Task: estimate the HSE06 result for BaSrGe (F-43m).
Answer: computed Eg 0.57 eV

Q: What does OFR2 give for T′-lanthanum copper oxide?
A: The D(E) averaged from about 0.2 eV below to about 0.2 eV above EF is 0.119 states/eV per atom.

Q: What does optB88-vdW give for ordered Cd0.8Hg0.2Se (#119) (remark: doubtful: it includes the strain energy of another functional's geometry)?
A: The E_form is -0.49 eV atom⁻¹.

Q: What does r²SCAN give for IrRhZnGa (F-43m) (remark: without LO-TO splitting)?
A: The ω_max(Γ) is 219 1/cm.

Task: estimate the r²SCAN result for Zr2PtPdAl2 (P-6m2) (on the lattice of Zr2PtPdGa2).
Answer: D(E) averaged from about 0.2 eV below to about 0.2 eV above EF 0.676 states/eV per atom, Drude plasma energy ħω_p averaged over directions 5.019 eV, ħω_p,ab 3.438 eV, c-axis Drude plasma frequency 7.207 eV, direction-averaged resistivity scaling figure of merit (ρ0λ) 10.01 10⁻¹⁶ Ω m² and basal-plane ρλ 21.68 10⁻¹⁶ Ω m²

Q: What does HSE06 give for CoCN2 (cobalt cyanamide) (#194) (-3% biaxial strain parallel to (0001))?
A: The D(E) averaged from about 0.2 eV below to about 0.2 eV above EF is 0.246 states/eV per atom, the strain energy Es is 13.96 meV per atom and the avg. in-plane stress (+ = tension) is -8.933 GPa.

Task: estimate the GGA-PBEsol result for Sc2Se3 (scandium sesquiselenide) (#11).
Answer: hole effective mass mh* harmonically averaged over directions 0.348 m_0, arithmetic mean of the Voigt and Reuss shear moduli 25.05 GPa, E_VRH 62.88 GPa, Poisson's ratio (Voigt–Reuss–Hill average) 0.255 and polycrystalline longitudinal elastic wave velocity vl 4.081 km s⁻¹

Q: What does r²SCAN give for Au2MgSiO4 (#12) (remark: without LO-TO splitting)?
A: The ω_max(Γ) is 741 1/cm.

Task: estimate the mTASK result for ordered Ge0.125Si0.875 (#121).
Answer: computed direct gap Eg,dir 1.448 eV

Task: estimate the revTPSS result for ScZrRuRh (#216).
Answer: computed Eg 0.00 eV

Q: What does MS0 give for ordered Mg1.5Cd1.5Pt2Au (#139)?
A: The E_form is -0.55 eV atom⁻¹.

Task: estimate the GGA-PBEsol result for ordered PbSnSe0.5STe0.5 (#47).
Answer: E_form -0.42 eV atom⁻¹

Task: estimate the GGA-PBEsol result for MgLi2SnTe4 (#82).
Answer: computed direct gap Eg,dir 1.350 eV

Q: What does GGA-PBEsol give for TiNb2Al9 (#69)?
A: The volume per atom is 15.6 A^3/atom.

Q: What does SevenNet-0 (machine-learned potential) give for BaPbCl4 (#123)?
A: The volume per atom is 31.9 A^3/atom.

In the lab, Co2Si (Pnma) shows a volume of 10.89 Å³/atom (diffraction).
Task: estimate the BEEF-vdW result for Co2Si (dicobalt silicide) (#189).
Answer: volume per atom 11.3 A^3/atom